Computed values

rVV10 predicts that Zr3TiSe2Te6 (P2/m) has an enthalpy of formation of -0.90 eV per atom.

LDA gives SrAu2SiS3Se (P1) (remark: doubtful: it includes the strain energy of another functional's geometry) an enthalpy of formation of -0.82 eV per atom.

MACE-MPA-0 (machine-learned potential) gives Zr6CuAg (Pm-3) an enthalpy of formation of -0.02 eV per atom.

r2SCAN gives Cs4CuAg3Po4 (I-42m) an enthalpy of formation of -0.57 eV per atom.

HSE06 predicts that Al2LaZn3 (P6/mmm) (remark: doubtful: it includes the strain energy of another functional's geometry) has an enthalpy of formation of -0.29 eV per atom.

r2SCAN predicts that BaIr2Ni (R3m) has an enthalpy of formation of -0.18 eV per atom.

TPSS predicts that NbNi (P4/mmm) has an enthalpy of formation of -0.15 eV per atom. When Nb6.5Ni6.5 (alloy, R-3m) is measured, the formation enthalpy is -293.8 kJ/mol (calorimetry).

r2SCAN gives YAu5 (F-43m) an enthalpy of formation of -0.48 eV per atom.

PET-OMat-S (machine-learned potential) gives CsAuS (Cmcm) an enthalpy of formation of -0.83 eV per atom.

optB88-vdW gives InGa3P3As (P3m1) (remark: doubtful: it includes the strain energy of another functional's geometry) an enthalpy of formation of -0.31 eV per atom.

SG4 gives K2ThPbSeS3 (Pm) (remark: doubtful: it includes the strain energy of another functional's geometry) an enthalpy of formation of -1.32 eV per atom.

optB86b-vdW gives HfSiO4 (hafnium silicate) (P4/nbm) an enthalpy of formation of -3.31 eV per atom. In the lab, HfSiO4 (hafnon (zircon structure), I41/amd) shows a formation enthalpy of -2050.6 kJ/mol, or -3.5422 eV/atom (298 K, drop solution calorimetry).

MACE-MPA-0 (machine-learned potential) predicts that Ba4Zr3PbO12 (Im-3m) has an enthalpy of formation of -2.99 eV per atom.

PET-OMat-S (machine-learned potential) predicts that Y2Co2In (Immm) has an enthalpy of formation of -0.32 eV per atom.

PBEsol gives HgZn5Se6 (P3m1) an enthalpy of formation of -0.57 eV per atom.

r²SCAN+rVV10+SOC gives MgZnPbSnTe4 (P2/m) (remark: doubtful: it includes the strain energy of another functional's geometry) an enthalpy of formation of -0.44 eV per atom.